Simulation summary

Crystal & Space group & Case & Functional & Remark & Result & expt. \\
\hline
SrHI$_{3}$O$_{9}$ & P2$_{1}$/c, monoclinic & single point on the r2SCAN geometry & an optimally tuned hybrid with spin-orbit coupling & - & theoretical smallest valence-to-conduction band separation at the same k-point 5.53 eV & - \\
magnesium gallium sulfide & C2/c, monoclinic & - & HSEsol & - & theoretical VBM–CBM gap 3.2 eV & - \\
EuAuSb & P6$_{3}$/mmc, hexagonal & - & RPBE & - & site-resolved spin magnetic moment of Eu 6.88 μ_B & - \\
NiSO4·H2O & C2/c & - & revPBE+D3 & D3 may have made this false & lattice parameter a 6.801 Å; cell parameter along the b axis 7.750 Å; c 7.505 Å; angle between the a and c axes 117.30 deg & a = 6.829, b = 7.605, c = 7.463 Å (monoclinic kieserite type (alpha), single crystal, 293 K, C2/c setting, single-crystal XRD, on the paper's own axes) \\